Computed values

| compound | space group | system | observed | functional | remark | result |
|---|---|---|---|---|---|---|
| LiCuIn2Se4 | I-4, #82 | - | LiCuIn2Se4 (alloy, I-42d): band gap 1.5 eV | hybrid DFT (HSE06) | - | calculated energy band gap 1.56 eV |
| Zr5N2 | C2/c, #15 | (20-1) face | - | RPBE | - | non-dissociative H2O adsorption energy with the RPBE functional -0.71 eV |
| La3CdAlS7 | P63, #173 | (10-10) face | - | the study of adsorption in HSE06+D4 (starting from r2SCAN's structures) | - | HSE06-D4 adsorption energy of CO -0.48 eV |
| YAsS | Pnma | - | - | r2SCANh | - | ΔH_f -1.82 eV per atom |
| Ni2MnTe3 | P21/m, #11 | - | - | r2SCAN+rVV10 | the magnetic order is undecided | magnetic moment per atom 0.42 Bohr magnetons per atom |
| ZrTi2Ge | Cmcm, #63 | (010) face | - | DFT (r2SCAN) | - | work function φ 2.90 eV |
| kyanite (Al2SiO5) | - | C_{i} | - | the study of a defect (r2SCAN, against HSE06's band edges) | - | defect formation energy at mid-gap under the most favorable growth conditions 7.22 eV; interstitial formation energy at mid-gap (elemental reference) 7.22 eV |
| Sc6CoCu5 | Immm | - | - | DFT (r2SCAN) | - | average energy of a set of vacancies 1.41 eV |
| zinc-blende AlSb | - | - | band gap 1.62 eV (cubic, 298 K) | DD-r2SCANH with spin-orbit coupling | - | calculated energy band gap 1.68 eV |
| GeW7S16 | P-6m2 | - | - | HSE06+D3 | - | volume 17.2 Å³ per atom |
| Bi2OS2 | P4/nmm, #129 | Na_{i} | - | the study of a defect (r2SCAN+rVV10, against HSE06's band edges) | - | defect formation energy at mid-gap under the most favorable growth conditions 1.61 eV; interstitial formation energy at mid-gap (elemental reference) -0.42 eV |
| La3Al | Pm-3m, #221 | - | - | DFT (r2SCAN) | - | volume 31.0 Å³ per atom |